DFT results

crystal, space group, case, theory, remark, volume [Å³ per atom], experiment
Zr3Ir2NiZnAl2, Amm2, -, DFT (PBEsol), -, 16.4, -
TiPtS2Se2, P-3m1, pressurized to 6 GPa, r2SCAN+D3(BJ), -, 18.1, -
Ti2MoNi, P4/mmm, -, WC, -, 14.3, -
TiVC, P4/nmm, -, r2SCAN meta-GGA, -, 11.6, -
Ba3In2As3P, C2, pressurized to 4 GPa, r2SCAN meta-GGA, -, 29.5, -
ScTiPtGa, P4mm, -, r2SCAN meta-GGA, -, 16.6, -
Sr2Fe2OS2Cl2, I4/mmm, -, DFT (PBEsol), -, 18.5, -
Al4GaPAs4, R3m, -, HSE12, -, 22.3, -
FeCd2Ag, P4/mmm, (001) plane strained biaxially by +2%, r2SCAN-L, -, 17.8, -
VH4O2Br2, C2/m, -, rMS-RPBEl, not the ground state, 17.1, -
Zr4AlC2As, P-6m2, -, HSE03, -, 16.8, -
Sc2O3, C2/m, -, HSE06 hybrid DFT, -, 12.0, Sc2O3 (Ia-3): volume 11.80 Å³/atom (diffraction)
PtLi2In, P4/mmm, -, mBEEF, -, 15.3, -
Mn3FeNi2, P4/mmm, (110) plane strained biaxially by -3%, DFT (PBEsol), -, 11.0, -
Bi2Te2S, C2/m, -, HSE06+D3(BJ), -, 29.5, Bi2Te2S (R-3m): volume 32.29 Å³/atom (diffraction)
NiAlSb, F-43m, -, HISS, -, 16.8, -
In3GaAl2As6, P3m1, -, MACE-MPA-0 (machine-learned potential), -, 26.5, -
Sc2GeSe, R-3m, -, DFT (PBEsol), -, 20.1, -
V2Al, I4/mmm, -, TPSS, -, 14.0, -
LaAu4In2, I4/mmm, -, vdW-DF2, -, 25.2, -
ScAgSSe, Cm, -, DFT (PBEsol), -, 19.8, -
AgScZr2, Pmm2, -, DFT (PBEsol), -, 20.8, -
MnRh, Pm-3m, +1.6% biaxial strain in the (110) plane, SCAN+rVV10, -, 13.8, unstrained MnRh (Pm-3m): volume 14.10 Å³/atom (diffraction)
MgScCu, P-62m, -, optB86b-vdW, -, 18.5, -